Simulation summary

According to WC, cubic WMn₂Ga in Fm-3m has a calculated band gap of 0.00 eV.
At the r²SCAN level, Ba2InPO6 in Fm-3m shows a ρ of 6.936 g/cm3, a nearest-neighbor distance averaged over all atoms of 2.012 angstrom, an a of 7.908 angstrom and an average P-site bond length (6 nearest neighbors) of 1.759 angstrom.
At the PBEsol level, Fe2P2O7 in C2/m shows a mean atomic volume of 10.9 Å3/atom. As measured, Fe2P2O7 (P21/c) has a volume of 11.11 Å³/atom (298 K, diffraction).
At the LDA level, TiCu2 in Cmcm shows a mean atomic volume of 12.4 Å3/atom.
According to PET-OMat-S (machine-learned potential), trigonal ordered ZnS₀.₅Te₀.₅ in P3m1 (+2.4% biaxial strain in the (11-20) plane, other dimensions held) (remark: without LO-TO splitting) has a highest Γ-point phonon frequency of 288 1/cm.
At the r²SCAN level, inverse Heusler Mn2RuSn in F-43m shows a net magnetization of 2.00 μB per atom.
At the r²SCAN level, tetragonal Zr₂TiCu in P4/mmm shows an enthalpy of formation of -0.07 eV/atom.
At the TM level, AlB2-type ZrB2 in P6/mmm shows a mean atomic volume of 10.1 Å3/atom. When ZrB2 (P6/mmm) is measured, the volume is 10.18 Å³/atom (diffraction).
At the PET-OMat-S (machine-learned potential) level, tetragonal V₃Pd₂ in I4/mmm shows a Hill shear modulus of 48.91 GPa, a Hill-averaged Young's modulus of 134.0 GPa, a C11 of 221.3 GPa, a C12 of 144.9 GPa, a C13 of 151.6 GPa and a C33 of 204.8 GPa.
According to SevenNet-0 (machine-learned potential), tetragonal KRbGa₂Te₄ in I422 has a transverse wave speed c_T in a polycrystalline solid of 1.130 km/s and a Debye temperature from elastic wave velocities of 115.5 K.
At the r2SCAN+D4 level, monoclinic CdAsO₂Cl in P2₁/m shows a hole effective mass (harmonic mean over directions) of 1.477 m₀.
According to PBEsol, orthorhombic W₃Ag in Immm has a D(E) averaged from about 0.2 eV below to about 0.2 eV above E_F of 0.654 states/eV per atom, a mean magnitude of the group velocity on the Fermi surface of 4.145 10⁵ m/s, a Hill shear modulus of 90.52 GPa, a Hill-averaged Young's modulus of 243.6 GPa, a direction-averaged Drude plasma frequency of 4.745 eV and a directionally averaged resistivity–mean free path product of 10.53 10⁻¹⁶ Ω m².
According to r²SCAN, Ta3VW4 in P4/mmm has an a of 3.193 angstrom, a unit-cell edge length c of 12.73 angstrom, a ρ of 17.00 g/cm3 and a nearest-neighbor distance averaged over all atoms of 2.749 angstrom.
According to r²SCAN, tetragonal ordered InAs₀.₅P₀.₅ in P4/mmm has a ρ of 6.371 g/cm3, a nearest-neighbor distance averaged over all atoms of 2.796 angstrom, an average nearest-neighbor distance around P (CN = 6) of 2.796 angstrom and an average nearest-neighbor distance around As (CN = 6) of 2.796 angstrom.
At the SG4 level, monoclinic Ta₁₀NiPt in C2/m shows a D(E) averaged from about 0.4 eV below to about 0.4 eV above E_F of 0.909 states/eV per atom.
At the LDA level, orthorhombic Cd₄HgS₄Te in Imm2 (remark: doubtful: the gap is so narrow that the bands may be crossed or inverted) shows a calculated minimum direct band gap of 0.054 eV.